| compound | space group | case | measured | theory | net moment [μB/atom] |
|---|---|---|---|---|---|
| cobalt antimonide Co5Sb4 | I4/m | - | - | SOGGA | 0.22 |
| WIr3Co2 intermetallic | C2/m | (110) face, 5.1 Å film | - | PBEsol | 0.55 |
| VTaO4 | P21/c | - | - | GAM | 0.33 |
| uranium copper silicide UCu2Si2 | I4/mmm | - | saturation moment per atom 0.31 μB (single crystal, 4.2 K, magnetisation) | LDA | 0.44 |